First-principles data

optB88-vdW gives NiNbSi [F-43m, #216] a single-crystal elastic constant C44 of 71.01 GPa, a Poisson's ratio ν_H in the Hill approximation of 0.331, a polycrystalline longitudinal elastic wave velocity v_l of 6.356 km/s, an isotropic aggregate V_S of 3.197 km/s and a Debye temperature Θ_D from the average sound velocity of 430.8 K.

SevenNet-0 (machine-learned potential) predicts that Zn5MgO6 [R3, #146] has a single-crystal elastic constant C44 of 37.83 GPa, a Poisson's ratio ν_H in the Hill approximation of 0.360, a polycrystalline longitudinal elastic wave velocity v_l of 6.077 km/s, an isotropic aggregate V_S of 2.846 km/s and a Debye temperature Θ_D from the average sound velocity of 412.3 K.

rigid-ion Morse (force field) gives TiZrCa2O6 [P4/mmm, #123] a single-crystal elastic constant C44 of 81.18 GPa, a Poisson's ratio ν_H in the Hill approximation of 0.270, a polycrystalline longitudinal elastic wave velocity v_l of 8.691 km/s, an isotropic aggregate V_S of 4.880 km/s and a Debye temperature Θ_D from the average sound velocity of 692.6 K.

PET-OMat-S (machine-learned potential) gives Ge4C [I-4m2, #119] a single-crystal elastic constant C44 of 66.43 GPa, a Poisson's ratio ν_H in the Hill approximation of 0.234, an empirically predicted hardness H_V of 8.210 GPa, a polycrystalline longitudinal elastic wave velocity v_l of 5.369 km/s, an isotropic aggregate V_S of 3.165 km/s and a Debye temperature Θ_D from the average sound velocity of 394.7 K.

PET-MAD-S 1.6 (machine-learned potential) gives Al2PAs [R3m, #160] a single-crystal elastic constant C44 of 38.15 GPa, a Poisson's ratio ν_H in the Hill approximation of 0.252, an empirically predicted hardness H_V of 6.543 GPa, a polycrystalline longitudinal elastic wave velocity v_l of 6.536 km/s, an isotropic aggregate V_S of 3.764 km/s and a Debye temperature Θ_D from the average sound velocity of 446.2 K.

MACE-MPA-0 (machine-learned potential) predicts that InGaSe3 [R32] (on the lattice of InGaS3) has a single-crystal elastic constant C44 of 7.97 GPa, a Poisson's ratio ν_H in the Hill approximation of 0.451, a polycrystalline longitudinal elastic wave velocity v_l of 4.727 km/s, an isotropic aggregate V_S of 1.415 km/s and a Debye temperature Θ_D from the average sound velocity of 174.9 K.

GFN1-xTB (tight binding) gives Ga5P4As [R3m] a single-crystal elastic constant C44 of 33.51 GPa, a Poisson's ratio ν_H in the Hill approximation of 0.261, an empirically predicted hardness H_V of 5.685 GPa, a polycrystalline longitudinal elastic wave velocity v_l of 5.403 km/s, an isotropic aggregate V_S of 3.071 km/s and a Debye temperature Θ_D from the average sound velocity of 358.6 K.

SevenNet-l3i5 (machine-learned potential) predicts that RbO3 [I4/mcm] has a single-crystal elastic constant C44 of 5.75 GPa, a Poisson's ratio ν_H in the Hill approximation of 0.284, a polycrystalline longitudinal elastic wave velocity v_l of 2.882 km/s, an isotropic aggregate V_S of 1.584 km/s and a Debye temperature Θ_D from the average sound velocity of 193.7 K.

Experiment gives GdB6 (Pm-3m) a C44 of 42 GPa (single crystal, 200 K, ultrasonic) and an ordered moment of 6.9 μB (for Gd, neutron diffraction). r²SCAN predicts that GdB6 [Pm-3m, #221] has a single-crystal elastic constant C44 of 57.49 GPa and a maximum local spin moment of 6.922 μB.

PET-OMat-S (machine-learned potential) gives Ni2CN [P4/mmm, #123] a single-crystal elastic constant C44 of 59.17 GPa, a Poisson's ratio ν_H in the Hill approximation of 0.384, a polycrystalline longitudinal elastic wave velocity v_l of 6.763 km/s, an isotropic aggregate V_S of 2.934 km/s and a Debye temperature Θ_D from the average sound velocity of 485.4 K.

GGA-PBEsol gives Hg6SSe5 [R3, #146] a single-crystal elastic constant C44 of 11.94 GPa, a Poisson's ratio ν_H in the Hill approximation of 0.375, a polycrystalline longitudinal elastic wave velocity v_l of 2.971 km/s, an isotropic aggregate V_S of 1.328 km/s and a Debye temperature Θ_D from the average sound velocity of 146.5 K.

PET-OMat-S (machine-learned potential) predicts that PbSi6C7 [I-4m2, #119] has a single-crystal elastic constant C44 of 176.0 GPa, a Poisson's ratio ν_H in the Hill approximation of 0.180, a polycrystalline longitudinal elastic wave velocity v_l of 8.994 km/s, an isotropic aggregate V_S of 5.616 km/s and a Debye temperature Θ_D from the average sound velocity of 817.6 K.